First-principles data

Compound & Space group & System & experimental value & Method & Volume per atom [Å³ per atom] \\
\hline
Si7C & P3m1 & -1.6% uniaxial strain along [11-20] & - & DFT-PBE & 18 \\
Al$_5$W$_3$ & Pmmm & - & - & DFT-PBEsol & 15 \\
Ni$_3$CoTi$_4$Si$_4$ & Pm & biaxially strained by -2% in the (001) plane & - & MACE-MPA-0 (machine-learned potential) & 13 \\
Hf$_2$WSiO$_8$ & Pm & external pressure of 1.5 GPa & - & PET-OMAD-S (machine-learned potential) & 11 \\
ordered Sn$_{0.125}$Ge$_{0.125}$Si$_{0.75}$ & Pm & uniaxial [010] strain of -0.75% & - & PET-MAD-S 1.6 (machine-learned potential) & 22 \\
A-type Pr2O3 & P-3m1 & +1% biaxial strain in the (10-10) plane & unstrained Pr2O3 (P321): volume = 15.40 Å³/atom (diffraction) & DFT-PBE & 15 \\
LiSbS$_2$ & C2/c & - & - & DFT-PBEsol & 20 \\
Al$_3$Mo$_4$Sc$_2$C$_3$ & Cmcm & biaxially strained by +1.6% in the (001) plane & - & DFT-PBE & 15 \\
MoNbS4 & Cmmm & - & - & DFT-PBEsol & 19 \\
ordered Sn$_{0.5}$Ge$_{0.5}$O$_2$ & P2/c & biaxially strained by -3.6% in the (100) plane & - & DFT (r2SCAN) & 10 \\
LaCuTe$_2$ & R$\bar{3}$m & - & - & SevenNet-0 (machine-learned potential) & 29 \\
Ti$_3$Sr$_2$BaO$_9$ & P4/mmm & uniaxial [110] strain of +1.5% & - & PET-OMat-S (machine-learned potential) & 13 \\